DFT results

PBEsol+D3 run on RbMgCl3 (space group Pm-3m), -1% biaxial strain in the (110) plane finished: volume per atom = 24.0 Å³ per atom [experiment: unstrained RbMgCl3 (P63/mmc): volume 25.54 Å³/atom (diffraction)]
SevenNet-l3i5 (machine-learned potential) run on Hg3Pt2Sr (space group #191) finished: volume per atom = 23.1 Å³ per atom
GGA-PBEsol run on Sc2VMoGa2 (space group P-4m2) finished: calculated band gap E_g = 0.00 eV
HSE run on Pt2W (space group #71), P = 4 GPa finished: volume per atom = 14.8 Å³ per atom
PET-OMat-S (machine-learned potential) run on Ta2CrRh9 (space group P-3m1) finished: shear modulus (VRH average) = 147.6 GPa, Young's modulus (Voigt–Reuss–Hill average) = 367.2 GPa, single-crystal elastic constant C11 = 460.0 GPa, single-crystal elastic constant C12 = 140.5 GPa, single-crystal elastic constant C13 = 116.2 GPa, single-crystal elastic constant C33 = 481.8 GPa
HSE run on Al2ZrSr2BaO9 (space group #164), (0001)-plane biaxial strain: -1% finished: volume per atom = 12.1 Å³ per atom
GGA-PBEsol run on Sn2YZn (space group #139) finished: electron-phonon resistivity at 300 K = 14.0 uOhm cm
GLLB-SC run on HfTeS4 (space group #12) finished: CBM effective mass = 0.40 m_0